{"formula": "BaAs2(0 1 0) surface", "sg": "Pc", "xc": "r2SCAN+rVV10", "ionization energy [eV]": 4.25}
{"formula": "LaTaSi", "sg": "P4/nmm", "xc": "r2SCAN", "density [g/cm³]": 8.28, "energy above competing phases [meV/atom]": 40, "cohesive energy [eV/atom]": 6.09, "states at Fermi level [per eV per atom]": 0.47}
{"formula": "imiterite (Ag2HgS2)", "sg": "P21/c", "experiment": "density 7.85 g/cm³ (imiterite)", "xc": "r2SCAN+rVV10", "density [g/cm³]": 7.88, "energy above competing phases [meV/atom]": -4, "cohesive energy [eV/atom]": 2.81}
{"formula": "CaHfSb2(10-14) surface", "sg": "R-3m", "xc": "r2SCAN", "work function [eV]": 4.10}
{"formula": "K6Na3AlSb4(0001) surface", "sg": "P63/mmc", "xc": "r2SCAN+rVV10", "surface energy [J/m2]": 0.45}
{"formula": "chalcopyrite CuAlSe2", "sg": "I-42d", "experiment": "band gap 2.67 eV (295 K), band gap 2.67 eV (direct), density 4.7 g/cm³ (chalcopyrite)", "xc": "HSE06", "computed least direct gap [eV]": 2.28, "computed band gap with spin-orbit coupling [eV]": 2.24, "density [g/cm³]": 4.70, "energy above competing phases [meV/atom]": -77}
{"formula": "Y5Ru2O12", "sg": "C2/m", "xc": "r2SCAN", "elongation of the equilibrium shape": 1.17, "flatness of the equilibrium shape": 1.15, "share of the equilibrium shape on its main form of face [%]": 48, "mean surface energy of the equilibrium shape [J/m²]": 1.254, "formation energy of a 5 nm particle [eV per atom]": -2.873, "sphericity of the equilibrium shape": 0.89}
{"formula": "CrNbSe4S", "sg": "P21/m", "xc": "r2SCAN+rVV10", "computed band gap of a free layer [eV]": 0.00}
{"formula": "YMnAl", "sg": "Imma", "xc": "r2SCAN", "energy of formation [eV/atom]": -0.38}
{"formula": "Mg(SCN)2(1 0 0) surface", "sg": "C2/c", "xc": "DD-RSH-CAM, as a correction to r2SCAN", "electron affinity by DD-RSH-CAM [eV]": 2.13, "ionisation energy by DD-RSH-CAM at the most stable face [eV]": 8.02}
{"formula": "SrHf15Si16", "sg": "Cm", "xc": "r2SCAN", "computed band gap [eV]": 0.00}
{"formula": "Ni4SiP", "sg": "Pnma", "case": "elements: P and Si", "xc": "r2SCAN", "energy of the cheapest swap of P and Si [eV]": 0.07}
{"formula": "Pd6BiSb(2 2 1) surface", "sg": "Pmma", "xc": "r2SCAN", "work function [eV]": 4.63}
{"formula": "willemite (Zn2SiO4)", "case": "(21-31)-oriented surface", "xc": "r2SCAN", "ionization energy [eV]": 6.68}
{"formula": "Ag2ZnSiTe4", "sg": "I-4", "xc": "an optimally tuned hybrid (PBE-based, with a spin-orbit correction)", "computed excess of the least direct gap over the band gap, by the optimally tuned hybrid [eV]": 0.00}
{"formula": "LaBiOS2", "sg": "P4/nmm", "xc": "r2SCAN+D4", "net moment [μB/atom]": 0.00}
{"formula": "skutterudite CoAs3", "sg": "Im-3", "case": "interstitial calcium atom (Ca_i)", "xc": "a hydrogen-like model (on r2SCAN's band mass)", "remark": "a hydrogen-like estimate", "defect's donor level, below the conduction-band bottom [eV]": 0.02, "defect's deepest level, from the nearer band edge [eV]": 0.09}
{"formula": "SrZnSe2", "sg": "I-42d", "xc": "r2SCAN+rVV10", "energy of formation [eV/atom]": -1.45}
{"formula": "PrRhAl", "sg": "Pnma", "xc": "r2SCAN", "energy of formation [eV/atom]": -0.83}
{"formula": "Be2Si2As3P", "sg": "C2", "xc": "the study of doping limits (r2SCAN, against HSE06's band edges)", "n-type doping limit below the conduction-band bottom [eV]": 0.02, "p-type doping limit above the valence-band top [eV]": -0.27}
{"formula": "Mg3AuGa3", "sg": "C2/m", "case": "(11-4) surface, slab: large", "xc": "RPBE", "adsorption energy of Cl by RPBE [eV]": -1.31}
{"formula": "ZrRh31", "sg": "Pm-3m", "case": "no spin", "xc": "r2SCAN", "density [g/cm³]": 12.24, "cohesive energy [eV/atom]": 5.49, "states at Fermi level [per eV per atom]": 1.242}
{"formula": "Li2Ti2Sb2O", "sg": "I4/mmm", "xc": "r2SCAN+rVV10", "elongation of the equilibrium shape": 1, "flatness of the equilibrium shape": 2.26, "share of the equilibrium shape on its main form of face [%]": 50, "mean surface energy of the equilibrium shape [J/m²]": 0.736, "formation energy of a 5 nm particle [eV per atom]": -1.187, "sphericity of the equilibrium shape": 0.82}
{"formula": "Ba3In2O6", "sg": "I4/mmm", "xc": "r2SCAN (on a learned potential's structures, which DFT didn't relax again where its forces were small, with any size correction from that potential's own relaxations)", "migration barrier for interstitial Cu along the easiest path [eV]": 0.298}